- TlAsTe₂ (R3m): PBEsol elastic constant C44 23.97 GPa, Poisson's ratio (Hill average) 0.282, longitudinal speed of sound in a polycrystal 2.963 km/s, transverse speed of sound in a polycrystal 1.633 km/s, elastic Debye temperature 175.2 K
- Sn₂GaAg (P4/mmm): MACE-MPA-0 (machine-learned potential) elastic constant C44 13.87 GPa, Poisson's ratio (Hill average) 0.405
- Mg4Sc5Rh (P4/mmm): PET-OMAD-S (machine-learned potential) elastic constant C44 49.57 GPa, Poisson's ratio (Hill average) 0.296, longitudinal speed of sound in a polycrystal 5.185 km/s, transverse speed of sound in a polycrystal 2.792 km/s, elastic Debye temperature 335.1 K
- strontium hexafluorotitanate (R3̄m): PET-MAD-S 1.6+D3(BJ) (machine-learned potential) elastic constant C44 21.64 GPa, Poisson's ratio (Hill average) 0.335, longitudinal speed of sound in a polycrystal 5.020 km/s, transverse speed of sound in a polycrystal 2.502 km/s, elastic Debye temperature 357.9 K
- Ni₄Pd₂Co (R3m): EAM (force field) elastic constant C44 51.22 GPa, Poisson's ratio (Hill average) 0.333, longitudinal speed of sound in a polycrystal 4.859 km/s, transverse speed of sound in a polycrystal 2.432 km/s, elastic Debye temperature 351.8 K
- PdCo₄Fe₅ (P4/m): EAM (force field) elastic constant C44 121.3 GPa, Poisson's ratio (Hill average) 0.340, longitudinal speed of sound in a polycrystal 5.577 km/s, transverse speed of sound in a polycrystal 2.746 km/s, elastic Debye temperature 404.5 K
- Ca₂HFBr₂ (P4̄m2): rVV10 elastic constant C44 20.54 GPa, Poisson's ratio (Hill average) 0.236, longitudinal speed of sound in a polycrystal 4.034 km/s, transverse speed of sound in a polycrystal 2.372 km/s, elastic Debye temperature 288.3 K
- BaPtTe (P63/mmc): SevenNet-l3i5 (machine-learned potential) elastic constant C44 16.58 GPa, Poisson's ratio (Hill average) 0.340, longitudinal speed of sound in a polycrystal 3.241 km/s, transverse speed of sound in a polycrystal 1.598 km/s, elastic Debye temperature 171.7 K
- thallium gallium diselenide (I4/mcm): r2SCAN+rVV10 elastic constant C44 13.39 GPa, Poisson's ratio (Hill average) 0.299, longitudinal speed of sound in a polycrystal 2.853 km/s, transverse speed of sound in a polycrystal 1.527 km/s, elastic Debye temperature 171.6 K
- CoIr (I4₁/amd): PET-OMat-S (machine-learned potential) elastic constant C44 185.1 GPa, Poisson's ratio (Hill average) 0.181, longitudinal speed of sound in a polycrystal 4.779 km/s, transverse speed of sound in a polycrystal 2.983 km/s, elastic Debye temperature 420.9 K
- o-MAX AlMo₂TiC₂: PET-OMat-S (machine-learned potential) elastic constant C44 139.7 GPa, Poisson's ratio (Hill average) 0.251
- NiIr₂O₆ (P4₂/mnm): PET-OMat-S (machine-learned potential) elastic constant C44 97.25 GPa, Poisson's ratio (Hill average) 0.312
- Ni₂ZrSc (Fm3̄m): PBEsol elastic constant C44 45.64 GPa, Poisson's ratio (Hill average) 0.360, longitudinal speed of sound in a polycrystal 5.336 km/s, transverse speed of sound in a polycrystal 2.495 km/s, elastic Debye temperature 335.0 K
- Rh₂MoTi₃ (P3̄m1): PET-OMat-S (machine-learned potential) elastic constant C44 92.72 GPa, Poisson's ratio (Hill average) 0.310, longitudinal speed of sound in a polycrystal 5.990 km/s, transverse speed of sound in a polycrystal 3.141 km/s, elastic Debye temperature 423.1 K
- AlInCu₂Se₄ (I4̄2m): PET-OMat-S (machine-learned potential) elastic constant C44 32.76 GPa, Poisson's ratio (Hill average) 0.322, longitudinal speed of sound in a polycrystal 4.197 km/s, transverse speed of sound in a polycrystal 2.152 km/s, elastic Debye temperature 249.9 K
- Zn₃Cd₂S₂Te₃ (R3m): PBEsol elastic constant C44 17.74 GPa, Poisson's ratio (Hill average) 0.330, longitudinal speed of sound in a polycrystal 3.825 km/s, transverse speed of sound in a polycrystal 1.926 km/s, elastic Debye temperature 215.5 K
- ZnRh₉W₂ (P4/mmm): PET-OMAD-S (machine-learned potential) elastic constant C44 171.4 GPa, Poisson's ratio (Hill average) 0.269
- silver gallium telluride (I4̄2d): r2SCAN elastic constant C44 24.94 GPa, Poisson's ratio (Hill average) 0.328, longitudinal speed of sound in a polycrystal 3.487 km/s, transverse speed of sound in a polycrystal 1.764 km/s, elastic Debye temperature 188.4 K; vs lab value: longitudinal speed of sound = 2.99 km/s, Debye temperature = 212 K (chalcopyrite)
- WZ indium phosphide: PBEsol elastic constant C44 26.35 GPa, Poisson's ratio (Hill average) 0.294, longitudinal speed of sound in a polycrystal 4.780 km/s, transverse speed of sound in a polycrystal 2.583 km/s, elastic Debye temperature 292.1 K; vs lab value: InP (F-43m): longitudinal speed of sound = 5.13 km/s; InP (zincblende, F-43m): Poisson's ratio = 0.369 (300 K, stress and strain within {111} plane; derived from measured elastic constants, ultrasonic wave velocity), transverse speed of sound = 3.1 km/s (300 K), Debye temperature = 420 K (273 K, calorimetric)
- Ta₂TiSi₂ (P4/mbm): PET-OMat-S (machine-learned potential) elastic constant C44 138.3 GPa, Poisson's ratio (Hill average) 0.242, longitudinal speed of sound in a polycrystal 5.876 km/s, transverse speed of sound in a polycrystal 3.430 km/s, elastic Debye temperature 453.4 K
- AgAuSc (P4/mmm): SevenNet-0 (machine-learned potential) elastic constant C44 30.28 GPa, Poisson's ratio (Hill average) 0.386
- LaYBi (P4/nmm): PET-MAD-S 1.6 (machine-learned potential) elastic constant C44 23.99 GPa, Poisson's ratio (Hill average) 0.290, longitudinal speed of sound in a polycrystal 3.551 km/s, transverse speed of sound in a polycrystal 1.931 km/s, elastic Debye temperature 201.6 K
- Cu₄Pt₃ (I4/mmm): PET-OMat-S (machine-learned potential) elastic constant C44 97.07 GPa, Poisson's ratio (Hill average) 0.352, longitudinal speed of sound in a polycrystal 4.203 km/s, transverse speed of sound in a polycrystal 2.010 km/s, elastic Debye temperature 282.8 K
- ZnCu₄Mg₅ (P4/mmm): MACE-MPA-0 (machine-learned potential) elastic constant C44 52.78 GPa, Poisson's ratio (Hill average) 0.286, longitudinal speed of sound in a polycrystal 4.678 km/s, transverse speed of sound in a polycrystal 2.562 km/s, elastic Debye temperature 337.6 K